Computed values

[PET-MAD-S 1.6 (machine-learned potential)] RuCoNi2Si8 (R-3m), at 12 GPa: average volume per atom = 12 Å^3/atom
[hybrid DFT (HSE06)] A15 triniobium aluminide (No. 223), 1.5 GPa: average volume per atom = 17 Å^3/atom
[DFT (r2SCAN)] Ba₃W₂O₉ (No. 166), 6 GPa: average volume per atom = 14 Å^3/atom [expt.: Ba3W2O9 (R-3c) at ambient pressure: volume = 14.77 Å³/atom (diffraction)]
[DFT (r2SCAN)] La₄Bi₃Te (No. 69): average volume per atom = 36 Å^3/atom
[EAM (force field)] Fe₄Pt₅Ni (No. 123), 6 GPa: average volume per atom = 12 Å^3/atom
[CHGNet 0.3.0 (machine-learned potential)] NaMn₃O₆ (No. 12): average volume per atom = 13 Å^3/atom
[rev-vdW-DF2] Sr₂MnBr₆ (No. 148): average volume per atom = 32 Å^3/atom
[r2SCAN+D3(BJ)] PbP₂O₆F₂ (No. 147): average volume per atom = 14 Å^3/atom
[SevenNet-l3i5+D3(BJ) (machine-learned potential)] delafossite CuInO2 (R-3m), -1% uniaxial strain along [1-100]: average volume per atom = 14 Å^3/atom [expt.: unstrained CuInO2 (R-3m): volume = 13.60 Å³/atom (diffraction)]
[MACE-MPA-0 (machine-learned potential)] HfTi₂Se₆ (No. 12): average volume per atom = 24 Å^3/atom
[DFT (r2SCAN)] BaSc2Te4O12 (P-1): average volume per atom = 17 Å^3/atom
[SevenNet-l3i5 (machine-learned potential)] CdZn4SeTe4 (Imm2): average volume per atom = 30 Å^3/atom